First-principles data

When MgCaO2 [R-3m, no. 166] is calculated with DFT-PBEsol, the volume is 11.4 Å³/atom.
We ran DFT-r2SCAN on WV2 [Fd-3m, no. 227] and found that its Poisson's ratio (Hill average) is 0.323, its longitudinal speed of sound in a polycrystal is 5.833 km/s, its transverse speed of sound in a polycrystal is 2.984 km/s and its elastic Debye temperature is 411.9 K.
We ran DFT-PBEsol on PdAuSn [I4/mmm, no. 139] and found that its formation energy is -0.33 eV/atom.
When Ba2NH [R-3m, no. 166] is calculated with DFT-PBEsol, the volume is 23.2 Å³/atom. In the lab, it shows a volume of 23.97 Å³/atom (293 K, diffraction).